Sr2Pd2Zn (C2/c) was studied in MACE-MPA-0 (machine-learned potential), where its K0 equals 43 GPa. Within PET-OMat-S (machine-learned potential), HfTi3AlN3 (P-6m2) is found to have an E_f of -1.49 eV/atom. rhombohedral ScGaO₃ (R32) was studied in r2SCAN, where its V/N equals 10.8 A^3/atom. Within r2SCAN, rhombohedral ordered AlP₀.₅As₀.₅ (R3m) is found to have an electron effective mass m* of 0.32 m_e. Within PET-OMat-S+D3(BJ) (machine-learned potential), vacancy-ordered double perovskite Rb₂SnBr₆ (Fm3̄m) is found to have a V/N of 34.1 A^3/atom. Within PBE, VNbO4 (Cmmm) is found to have an E_f of -2.51 eV/atom. Within LDA, wurtzite AlSb is found to have a V/N of 28.4 A^3/atom. In experiments on AlSb (F-43m), the volume is 28.86 Å³/atom (diffraction). hexagonal TaP (P6̄m2) (at the lattice parameters of MoP) was studied in MACE-MPA-0 (machine-learned potential) (remark: without LO-TO splitting), where its highest phonon wavenumber at q = 0 (without LO–TO splitting) equals 338 cm-1. Measurements on unstrained TaP (I41md) find a highest zone-centre phonon of 411 cm⁻¹ (single crystal, Raman at room temperature).